Ni4B3 (C2/c): theory against experiment

Volume: calculated: PET-OMat-S (machine-learned potential) 8.462 Å³/atom; r2SCAN meta-GGA 8.34 Å³/atom; vdW-DF-C09 8.369 Å³/atom; DFT-LDA 8.079 Å³/atom; DFT (PBEsol) 8.271 Å³/atom; DFT (PBE) 8.551 Å³/atom; PET-OMAD-S (machine-learned potential) 8.257 Å³/atom; SevenNet-0 (machine-learned potential) 8.471 Å³/atom; CHGNet 0.3.0 (machine-learned potential) 8.524 Å³/atom; MACE-MPA-0 (machine-learned potential) 8.427 Å³/atom | experiment: 8.52 Å³/atom (diffraction)
Density: calculated: DFT-LDA 7.846 g/cm³; DFT (PBEsol) 7.663 g/cm³; DFT (PBE) 7.413 g/cm³; r2SCAN meta-GGA 7.6 g/cm³ | experiment: 7.43 g/cm³ (monoclinic, theoretical density)